DFT results

Q: What does HSE06+D3 give for C₂N₂ (Pbca) (at 4 GPa) (remark: without LO-TO splitting)?
A: The ω_max(Γ) is 2516 cm⁻¹.
As measured, C2N2 (Pbca) at ambient pressure has a highest zone-centre phonon of 2340 cm⁻¹ (20 K, Raman spectroscopy).

Q: What does BEEF-vdW give for ordered Hg₀.₆Zn₀.₄Te (I4̄m2) (+2.4% strain applied along the [001] axis) (remark: doubtful: the differences between the cells may be largely numerical noise or rounding; without LO-TO splitting)?
A: The ω_max(Γ) is 168 cm⁻¹.

Task: estimate the r²SCAN result for InGa6P5As2 (R3m) (-1.5% uniaxial strain along [11-20]) (remark: without LO-TO splitting).
Answer: ω_max(Γ) 384 cm⁻¹

Task: estimate the WC result for SiC (P3m1) (remark: without LO-TO splitting).
Answer: ω_max(Γ) 929 cm⁻¹
In experiments on SiC (3C (zinc blende), F-43m), the highest zone-centre phonon is 797.5 cm⁻¹ (292 K, FTIR reflectance).